DFT results

Compound, Space group, System, Functional, Cell volume per atom [Å³/atom], observed
Al8NAs4Sb3, P3m1, at p = 1.5 GPa, PET-OMat-S (machine-learned potential), 23.6, -
CaCu2O2, I4_1/amd, -, MACE-MPA-0 (machine-learned potential), 13.6, -
HfRu2N3, P-3m1, -, PET-OMat-S (machine-learned potential), 10.3, -
Mg2ZnO3, P3m1, "P3m1-ordered, unlike-pair fraction 17%", MACE-MPA-0 (machine-learned potential), 12.2, -
ordered AlP0.2As0.8, I-4m2, -, PBE, 23.0, -
YSc6AlN8, C2/m, uniaxial strain ∥ [001]: +0.8%, PET-OMAD-S (machine-learned potential), 11.3, -
SiO2 (silicon dioxide), Pna2_1, -, PET-OMat-S (machine-learned potential), 15.5, SiO2 (P3221): volume 13.03 Å³/atom (diffraction)
MgSnN2, R3m, -, PW91, 14.8, -